PET-OMAD-S+D3(BJ) (machine-learned potential) predicts that In2Al2SbPAs2 [P1] (P1 order with 67% unlike pairs) has an aggregate compressional wave velocity V$_{P}$ of 4.551 km/s, a transverse sound velocity v$_{t}$ of the polycrystalline aggregate of 2.420 km/s and a Debye temperature from elastic wave velocities of 274.6 K. r²SCAN gives ordered PbSe$_{0.75}$S$_{0.25}$ [Pm$\bar{3}$m] an aggregate compressional wave velocity V$_{P}$ of 3.412 km/s, a transverse sound velocity v$_{t}$ of the polycrystalline aggregate of 1.931 km/s and a Debye temperature from elastic wave velocities of 208.7 K. MACE-MPA-0 (machine-learned potential) gives Ba2 Hf1 O6 Pb1 [Fm$\bar{3}$m] an aggregate compressional wave velocity V$_{P}$ of 5.380 km/s, a transverse sound velocity v$_{t}$ of the polycrystalline aggregate of 3.003 km/s and a Debye temperature from elastic wave velocities of 398.6 K. GGA-PBEsol predicts that Cu [Fm-3m] (remark: doubtful) has an aggregate compressional wave velocity V$_{P}$ of 5.256 km/s, a transverse sound velocity v$_{t}$ of the polycrystalline aggregate of 2.576 km/s and a Debye temperature from elastic wave velocities of 384.6 K. Measurements on it find a longitudinal speed of sound of 4.6 km/s (commercially pure copper M2), a transverse speed of sound of 2.27 km/s (298 K) and a Debye temperature of 315 K (3-layer polytype, calorimetric, Debye curve matched to heat capacity at half of 3R). GGA-PBEsol gives PbSe (lead(II) selenide) [Fm$\bar{3}$m] (in the SnSe lattice) an aggregate compressional wave velocity V$_{P}$ of 3.662 km/s, a transverse sound velocity v$_{t}$ of the polycrystalline aggregate of 1.960 km/s and a Debye temperature from elastic wave velocities of 219.5 K. As measured, unstrained PbSe (Fm-3m) has a longitudinal speed of sound of 3200 m/s (300 K, ultrasonic pulse-echo) and a transverse speed of sound of 1750 m/s (300 K, ultrasonic pulse-echo). As measured, unstrained PbSe (cubic, Fm-3m) has a Debye temperature of 138 K (single crystal). PET-OMat-S (machine-learned potential) predicts that antifluorite disodium telluride has an aggregate compressional wave velocity V$_{P}$ of 3.317 km/s, a transverse sound velocity v$_{t}$ of the polycrystalline aggregate of 1.780 km/s and a Debye temperature from elastic wave velocities of 184.7 K. MACE-MPA-0 (machine-learned potential) gives β-SrBr2 [Fm-3m] an aggregate compressional wave velocity V$_{P}$ of 3.115 km/s, a transverse sound velocity v$_{t}$ of the polycrystalline aggregate of 1.426 km/s and a Debye temperature from elastic wave velocities of 147.2 K. WC predicts that HgTe [F-43m] has an aggregate compressional wave velocity V$_{P}$ of 2.781 km/s, a transverse sound velocity v$_{t}$ of the polycrystalline aggregate of 1.325 km/s and a Debye temperature from elastic wave velocities of 135.7 K. In the lab, it shows a longitudinal speed of sound of 2.76 km/s (298 K) and a Debye temperature of 142 K (zinc blende, from elastic constants). GGA-PBEsol predicts that skutterudite iridium triphosphide has an aggregate compressional wave velocity V$_{P}$ of 6.821 km/s, a transverse sound velocity v$_{t}$ of the polycrystalline aggregate of 4.003 km/s and a Debye temperature from elastic wave velocities of 523.7 K. PET-OMat-S (machine-learned potential) gives TiO (titanium(II) oxide) [Pm$\bar{3}$m] an aggregate compressional wave velocity V$_{P}$ of 8.967 km/s, a transverse sound velocity v$_{t}$ of the polycrystalline aggregate of 5.146 km/s and a Debye temperature from elastic wave velocities of 759.4 K. When TiO (cubic, Fm-3m) is measured, the Debye temperature is 612 K. PET-MAD-S 1.6 (machine-learned potential) predicts that Ba3 Ge1 Se4 [Pm$\bar{3}$m] has an aggregate compressional wave velocity V$_{P}$ of 3.915 km/s, a transverse sound velocity v$_{t}$ of the polycrystalline aggregate of 2.209 km/s and a Debye temperature from elastic wave velocities of 226.5 K. SevenNet-l3i5 (machine-learned potential) gives full-Heusler AlTaFe$_{2}$ [Fm$\bar{3}$m] an aggregate compressional wave velocity V$_{P}$ of 5.885 km/s, a transverse sound velocity v$_{t}$ of the polycrystalline aggregate of 2.669 km/s and a Debye temperature from elastic wave velocities of 382.3 K. GGA-PBEsol predicts that Ba2 O6 Ru1 Ta1 [Fm$\bar{3}$m] has an aggregate compressional wave velocity V$_{P}$ of 6.168 km/s, a transverse sound velocity v$_{t}$ of the polycrystalline aggregate of 3.407 km/s and a Debye temperature from elastic wave velocities of 480.4 K. SevenNet-l3i5 (machine-learned potential) gives Ca2Si [Fm-3m] an aggregate compressional wave velocity V$_{P}$ of 5.540 km/s, a transverse sound velocity v$_{t}$ of the polycrystalline aggregate of 3.114 km/s and a Debye temperature from elastic wave velocities of 329.4 K. SevenNet-0 (machine-learned potential) predicts that LaLu3S4 [Pm-3m] has an aggregate compressional wave velocity V$_{P}$ of 4.195 km/s, a transverse sound velocity v$_{t}$ of the polycrystalline aggregate of 1.930 km/s and a Debye temperature from elastic wave velocities of 234.8 K. MACE-MPA-0 (machine-learned potential) predicts that fluorite-type CoSi2 [Fm-3m] has an aggregate compressional wave velocity V$_{P}$ of 7.693 km/s, a transverse sound velocity v$_{t}$ of the polycrystalline aggregate of 3.852 km/s and a Debye temperature from elastic wave velocities of 547.6 K. When it is measured, the Debye temperature is 520 K (calorimetric, low-temperature specific heat). GGA-PBEsol gives ordered Cd$_{0.25}$Hg$_{0.75}$Te [P$\bar{4}$3m] an aggregate compressional wave velocity V$_{P}$ of 2.867 km/s, a transverse sound velocity v$_{t}$ of the polycrystalline aggregate of 1.375 km/s and a Debye temperature from elastic wave velocities of 141.6 K. PET-OMat-S (machine-learned potential) gives cubic germanium(II) sulfide [Fm$\bar{3}$m] an aggregate compressional wave velocity V$_{P}$ of 5.126 km/s, a transverse sound velocity v$_{t}$ of the polycrystalline aggregate of 2.942 km/s and a Debye temperature from elastic wave velocities of 357.9 K. MACE-MPA-0 (machine-learned potential) gives delta-zirconium(II) hydride [Fm$\bar{3}$m] (remark: doubtful: the cell is unstable against strain in DFT) an aggregate compressional wave velocity V$_{P}$ of 6.170 km/s, a transverse sound velocity v$_{t}$ of the polycrystalline aggregate of 2.711 km/s and a Debye temperature from elastic wave velocities of 433.2 K. r²SCAN predicts that Y3GaP4 [Pm-3m] (on the lattice of Y3InP4) has an aggregate compressional wave velocity V$_{P}$ of 5.701 km/s, a transverse sound velocity v$_{t}$ of the polycrystalline aggregate of 3.270 km/s and a Debye temperature from elastic wave velocities of 381.8 K. GGA-PBEsol predicts that cubic BaSi2 [P4132] has an aggregate compressional wave velocity V$_{P}$ of 4.913 km/s, a transverse sound velocity v$_{t}$ of the polycrystalline aggregate of 2.847 km/s and a Debye temperature from elastic wave velocities of 323.1 K. As measured, BaSi2 (Pnma) has a longitudinal speed of sound of 4.1 km/s (measured sound velocity) and a Debye temperature of 260 K. PET-OMAD-S (machine-learned potential) gives rock-salt GeC [Fm-3m] an aggregate compressional wave velocity V$_{P}$ of 7.297 km/s, a transverse sound velocity v$_{t}$ of the polycrystalline aggregate of 4.544 km/s and a Debye temperature from elastic wave velocities of 687.3 K. EAM (force field) predicts that Co1 W7 [Im$\bar{3}$m] has an aggregate compressional wave velocity V$_{P}$ of 5.035 km/s, a transverse sound velocity v$_{t}$ of the polycrystalline aggregate of 2.786 km/s and a Debye temperature from elastic wave velocities of 370.2 K. r²SCAN gives Al3 Cu1 [Pm$\bar{3}$m] an aggregate compressional wave velocity V$_{P}$ of 6.369 km/s, a transverse sound velocity v$_{t}$ of the polycrystalline aggregate of 3.316 km/s and a Debye temperature from elastic wave velocities of 451.2 K.